DFT results

cubic GdRh in Pm-3m, no. 221 was studied in DFT-r2SCAN, where its interband ε2 (0.5 eV) equals 93, its interband ε2 (0.75 eV) equals 59, its interband ε2 (1 eV) equals 35, its interband ε2 (1.25 eV) equals 25, its interband ε2 (1.5 eV) equals 19 and its interband ε2 (2 eV) equals 11.

Within DFT-r2SCAN, Y7Co6Sn23 in P-3m1 is found to have a shear modulus of 53.2 GPa, a Young's modulus of 132 GPa, a Poisson ratio of 0.24, a density of 7.69 g/cm³, a hydrostatic bulk modulus of 82.7 GPa and a universal anisotropy index of 0.02.

monoclinic C2H6ClCuN7 in P21/c, no. 14 was studied in r2SCAN+rVV10, where its volume equals 10.3 Å³/atom. When it is measured, the volume is 11.24 Å³/atom (293 K, diffraction).

Within DFT-r2SCAN, tetragonal SrLa4Mg5 in P4/mmm, no. 123 is found to have a magnetisation of 0.007 T and a spin polarisation at Fermi level of 21 %.

Within DFT-r2SCAN, monoclinic Li2Ti6O13 (lithium hexatitanate) in C2/m, no. 12 is found to have an energy of formation of -3.17 eV/atom.

monoclinic Rb3TlO3 in P21/c, no. 14 was studied in DFT-r2SCAN, where its electron density of states mass equals 0.48 m_e, its effective density of conduction states at 300 K equals 8.4e+18 per cm³, its distance to the next conduction band equals 0.80 eV, its hole mass equals 35 m_e, its hole density of states mass equals 21 m_e and its effective density of valence states at 300 K equals 2.4e+21 per cm³.

Within DFT-r2SCAN, orthorhombic K2PdPtO4 in Amm2, no. 38 is found to have a net moment of 0.00 μB/atom.

Within DFT-r2SCAN, hexagonal La3AgAl3Sn2 in P-62m, no. 189 is found to have a field gradient Vzz (Al) of 1.16 ×10²¹ V/m², a field gradient's asymmetry (Al) of 0.49, a quadrupole coupling size (Al) of 4.13 MHz, a highest NQR line (Al) of 1.19 MHz, a field gradient Vzz (Sn) of -20.4 ×10²¹ V/m² and a field gradient's asymmetry (Sn) of 0.00.

orthorhombic K2PuF6 in Immm, no. 71 was studied in DFT-r2SCAN, where its hole mass (along b) equals 12 m_e and its hole mass (along a) equals 26 m_e.

Within DFT-r2SCAN, tetragonal CrPt6Ga in P4/mmm, no. 123 is found to have a states at the Fermi level of 1.16 per eV per atom.

quaternary Heusler MnFeCoSi was studied in DFT-r2SCAN, where its log moment slope with log volume equals 0.64 and its hydrostatic bulk modulus equals 237 GPa.

orthorhombic Pd2PtBi in Pmma, no. 51 was studied in DFT-r2SCAN, where its colour CIELAB (L*) equals 82, its colour CIELAB (a*) equals 1, its colour CIELAB (b*) equals 3 and its colour CIELAB (C*) equals 3.

monoclinic Cd2CoO4 in P21/c, no. 14 was studied in DFT-HSE06, where its calculated least direct gap equals 1.94 eV.

tetragonal MgIr2Sn in P4/mmm, no. 123 was studied in DFT-r2SCAN, where its nearest neighbours (Ir–Sn) equals 2.75 Å and its nearest neighbours (Mg–Ir) equals 2.75 Å.

Within DFT-r2SCAN, tetragonal YRuGa5 in P4/mmm, no. 123 is found to have a bulk modulus of 97 GPa.

triclinic FeSb2O3Br2 in P-1, no. 2 was studied in r2SCAN+U+rVV10 shifted to the HSE06 gap, where its onset of direct absorption at 1 per μm equals 3.11 eV, its calculated onset above band gap equals 0.24 eV, its onset of direct absorption at 10 per μm equals 3.80 eV, its direct absorption at 589 nm equals 0.00 per μm and its efficiency of an ideal solar cell 0.5 μm thick by direct absorption equals 3.6 %.

TiSn2 in Fddd was studied in DFT-r2SCAN, where its field gradient Vzz (Ti) equals -4.55 ×10²¹ V/m², its field gradient's asymmetry (Ti) equals 0.07, its quadrupole coupling size (Ti) equals 27.2 MHz and its highest NQR line (Ti) equals 5.82 MHz.

Within DFT-r2SCAN, orthorhombic Rb2LiCuH4 in Fddd, no. 70 is found to have a hole mass (along a) of 2.0 m_e, a hole mass (along c) of 5.8 m_e and a hole mass (along b) of 17 m_e.

Within DFT-r2SCAN, hexagonal TiNbGa in P63/mmc, no. 194 is found to have a mean interband ε2 from 800 to 2500 nm of 38.

Within r2SCAN+rVV10, monoclinic Cs2TlInCl4 in P2/m, no. 10 is found to have a calculated least direct gap with spin-orbit coupling of 3.03 eV.

Within DFT-r2SCAN, orthorhombic Au2ZnSn in Pmmn, no. 59 is found to have an electrons per atom (filled shells, Au 5d) of 9.7, a band centre from the Fermi level (filled shells, Au 5d) of -5.02 eV, an electrons per atom (filled shells, Zn 3d) of 10, a band centre from the Fermi level (filled shells, Zn 3d) of -7.57 eV, an electrons per atom (filled shells, Sn 5s) of 1.8 and a band centre from the Fermi level (filled shells, Sn 5s) of -7.11 eV.

Within DFT-r2SCAN, trigonal PtCrRhO6 in P-31c, no. 163 is found to have a site moments (Pt) of -0.06 μB, a site moments (Cr) of 1.87 μB, a site moments (Rh) of -0.38 μB and a site moments (O) of -0.12 μB.

Within DFT-r2SCAN, orthorhombic Ba2Pd3In5 in Ibam, no. 72 is found to have a plasma frequency of 3.20 eV, a rms Fermi velocity of 4.29 ×10⁵ m/s, a resistivity times mean free path of 22.6 ×10⁻¹⁶ Ω m², a lowest plasma frequency of 2.68 eV, a highest plasma frequency of 3.60 eV and a resistivity times mean free path along best axis of 17.0 ×10⁻¹⁶ Ω m².

Within r2SCAN+U, Bi2MnSbO8 in Cmmm is found to have a mean Bader charge (Bi) of 2.33 e, a mean Bader charge (Mn) of 1.82 e, a mean Bader charge (Sb) of 3.03 e and a mean Bader charge (O) of -1.19 e.

hexagonal Ca3Ga2Al3 in P63/mmc, no. 194 was studied in DFT-r2SCAN, where its absorption of a small sphere in water (400 to 700 nm) equals 16 μm²/μm³ and its absorption of a small sphere in water (700 to 1350 nm) equals 4.9 μm²/μm³.

Within r2SCAN+rVV10, trigonal TlInGeCl6 in P312, no. 149 is found to have an electron mass (in the ab plane) of 1.4 m_e and an electron mass (along c) of 0.97 m_e.

Within DFT-r2SCAN, tetragonal La3CuZn2 in P4/mmm, no. 123 is found to have a nearest neighbours (La–Cu) of 3.18 Å and a nearest neighbours (La–Zn) of 3.23 Å.

Within DFT-r2SCAN, tetragonal HfTiMoAl in P4mm, no. 99 is found to have a reflectance (450 nm) of 54 %, a reflectance (550 nm) of 55 %, a reflectance (633 nm) of 53 % and a reflectance (650 nm) of 52 %.

Within DFT-r2SCAN, tetragonal ScNiRu2B in P4/mmm, no. 123 is found to have an interband ε2 (3 eV) of 21 and an interband ε2 (5 eV) of 9.2.

Within r2SCAN+rVV10, Ag3BiSe4 in I-42m is found to have a shear modulus of 8.2 GPa, a Young's modulus of 23.3 GPa, a Poisson ratio of 0.43, a density of 6.34 g/cm³, a hydrostatic bulk modulus of 52.5 GPa and a universal anisotropy index of 1.6.

Within DFT-HSE06, rhombohedral ordered Mg0.5Cd0.5O in R-3m, no. 166 is found to have a calculated band gap of 2.93 eV.

Within r2SCAN+rVV10, RbAgOsBr6 in C2 is found to have a nearest neighbours (Os–Br) of 2.48 Å, a nearest neighbours (Ag–Br) of 2.79 Å and a nearest neighbours (Rb–Br) of 3.32 Å.